Calculated properties

Compound  Space group  Case  observed  Method  Remark  Average volume per atom [Å3/atom]
fluorite-type SrCl2  Fm-3m  -1.5% uniaxial strain along [111]  unstrained SrCl2 (Fm-3m): volume = 28.23 Å³/atom (diffraction)  PBEsol  -  27.3
Ni3PdIn2  P-6m2  -  -  optB86b-vdW  -  16.2
rock-salt strontium monoxide  Fm-3m  ε_biax = +0.5% in the (111) plane  unstrained SrO (Fm-3m): volume = 17.18 Å³/atom (diffraction)  PBEsol  -  17.0
beta-caesium chloride  -  -  volume = 43.24 Å³/atom (diffraction)  LDA  -  38.3
orthorhombic calcium dichloride  Pnnm  -  volume = 28.09 Å³/atom (diffraction)  PET-OMAD-S (machine-learned potential)  doubtful  27.7
zinc-blende InP  F-43m  at 2 GPa  InP (F-43m) at ambient pressure: volume = 25.27 Å³/atom (diffraction)  rSCAN  -  25.0
NaNCO  R3m  -  volume = 13.93 Å³/atom (diffraction)  PBE  -  15.2
wurtzite aluminium nitride  P6_3mc  ε_biax = -2.25% in the (0001) plane  unstrained AlN (P63mc): volume = 10.43 Å³/atom (diffraction)  LDA  -  9.9
cubic boron nitride  -  -  volume = 5.91 Å³/atom (diffraction)  PET-MAD-S 1.6 (machine-learned potential)  -  5.9
Al3N2As  P3m1  -  -  PBE  -  13.9
ordered Ga0.5Al0.5N  P3m1  ε_biax = +1% in the (11-20) plane  -  PBEsol  -  11.1
LiZn  Pmma  -  LiZn (Fd-3m): volume = 15.14 Å³/atom (diffraction)  PBEsol  -  14.2
AlBAs2  P-4m2  -  -  r2SCAN  -  18.1
delafossite CuScO2  R-3m  -  volume = 12.75 Å³/atom (diffraction)  rigid-ion Morse (force field)  -  12.7
SrWSe4  I4_1/a  -  -  PET-OMAD-S (machine-learned potential)  -  28.6
Rb2PtC2  P-3m1  +3% biaxial strain in the (0001) plane  unstrained Rb2PtC2 (P-3m1): volume = 26.08 Å³/atom (diffraction)  PBEsol  -  27.3
ordered Hf0.5Ti0.5N  P4/mmm  superlattice period 1 + 1  -  r2SCAN  -  10.7
Nb4Al2CN  P-3m1  -  -  PBE  -  14.5
Ca3NSb  Pm-3m  uniaxial strain ε = +0.8% along [001]  unstrained Ca3NSb (Pm-3m): volume = 22.87 Å³/atom (diffraction)  PBEsol  -  22.3
antifluorite dilithium selenide  Fm-3m  ε_biax = +1.5% in the (001) plane  unstrained Li2Se (Fm-3m): volume = 18.05 Å³/atom (diffraction)  PBEsol  -  17.9
PbCN2  R-3m  -  PbCN2 (Pna21): volume = 15.75 Å³/atom (diffraction)  LDA  -  16.1
β-Sn  I41/amd  +1.5% biaxial strain in the (001) plane  unstrained Sn (I41/amd): volume = 27.05 Å³/atom (diffraction)  GFN1-xTB (tight binding)  -  22.8
ceria (ceric oxide)  Fm-3m  at 5 gigapascals  CeO2 (Fm-3m) at ambient pressure: volume = 13.19 Å³/atom (295 K, diffraction)  LDA  -  12.6
SrGe2  P-3m1  -  volume = 25.11 Å³/atom (diffraction)  PBEsol  -  24.7
Hf3ScB8  P6/mmm  -  -  PBEsol  -  9.7
trilithium antimonide (Li3Sb)  Fm-3m  uniaxial strain ε = -1% along [111]  unstrained Li3Sb (Fm-3m): volume = 17.75 Å³/atom (diffraction)  vdW-DF-cx  -  17.7
Ti2TaC3  P-3m1  -  -  r2SCAN  -  10.5
dibarium nitride (Ba2N)  R-3m  at 1 gigapascals  Ba2N (R-3m) at ambient pressure: volume = 35.03 Å³/atom (293 K, diffraction)  PBEsol  -  31.7
zinc-blende CdSe  F-43m  at 1 GPa  CdSe (P63mc) at ambient pressure: volume = 28.05 Å³/atom (diffraction)  LDA+SOC  -  26.9
cubic gallium(III) antimonide  -  uniaxial strain ε = +2.25% along [111]  -  PBEsol  -  28.9
NaCl-type rubidium iodide  -  -  volume = 49.47 Å³/atom (diffraction)  PBEsol  -  48.6
alpha-germanium(II) telluride  R3m  ε_biax = +1.6% in the (0001) plane  unstrained GeTe (Fm-3m): volume = 26.81 Å³/atom (diffraction)  PBEsol  -  26.7